{"compound": "IrCu", "space_group": "Pm-3m", "method": "DFT-PBEsol", "volume [Å³/atom]": 12.7}
{"compound": "Sr2TiNbO6", "space_group": "P4/mmm, tetragonal", "system": "under biaxial strain of +0.75% in the (001) plane", "method": "DFT-PBE", "volume [Å³/atom]": 13.0}
{"compound": "Mg5Zn2S7", "space_group": "Immm", "method": "DFT (r2SCAN)", "volume [Å³/atom]": 17.2}
{"compound": "ordered CrW0.5Mo0.5N2", "space_group": "Cm, monoclinic", "method": "LAK", "remark": "doubtful: this method may have relaxed the cell to another structure than the given one", "volume [Å³/atom]": 9.5}
{"compound": "ordered Ge0.25Si0.75O2", "space_group": "P-4m2, tetragonal", "method": "DFT-PBEsol", "volume [Å³/atom]": 17.9}
{"compound": "ordered In0.75Ga0.25S", "space_group": "I-42m, tetragonal", "method": "DFT-PBEsol", "volume [Å³/atom]": 23.2}
{"compound": "PtO2", "space_group": "Fm-3m", "method": "DFT (r2SCAN)", "volume [Å³/atom]": 10.5}
{"compound": "MoSeTe", "space_group": "P-6m2, hexagonal", "method": "PET-MAD-S 1.6+D3(BJ) (machine-learned potential)", "volume [Å³/atom]": 22.9}
{"compound": "TiSb", "space_group": "P63/mmc, hexagonal", "system": "hexagonal wurtzite as starting point", "method": "DFT-PBE", "volume [Å³/atom]": 27.0, "measured": "volume = 22.91 Å³/atom (diffraction)"}
{"compound": "Co2InSb", "space_group": "C2/m", "system": "-3% biaxial strain in the (100) plane", "method": "PET-OMAD-S (machine-learned potential)", "volume [Å³/atom]": 15.5}
{"compound": "ordered W0.5Mo0.5Pt", "space_group": "Pm, monoclinic", "system": "+3% uniaxial strain parallel to [001]", "method": "DFT (r2SCAN)", "volume [Å³/atom]": 15.5}
{"compound": "ordered W0.75Mo0.25O3", "space_group": "Cm, monoclinic", "system": "external pressure of 7.5 GPa", "method": "CHGNet 0.3.0 (machine-learned potential)", "volume [Å³/atom]": 13.9}
{"compound": "TaMo", "space_group": "R-3m", "system": "at 6 GPa", "method": "PET-OMat-S (machine-learned potential)", "volume [Å³/atom]": 16.9}
{"compound": "alpha-SnTe", "method": "DFT-PBEsol", "volume [Å³/atom]": 31.1, "measured": "SnTe (Fm-3m): volume = 31.11 Å³/atom (diffraction)"}
{"compound": "hexagonal diamond Si", "space_group": "P63/mmc", "method": "DFT (LDA)", "volume [Å³/atom]": 19.8, "measured": "Si (Fd-3m): volume = 20.02 Å³/atom (diffraction)"}
{"compound": "AuTlO2", "space_group": "R-3m", "method": "PBE+D3(BJ)", "volume [Å³/atom]": 14.8}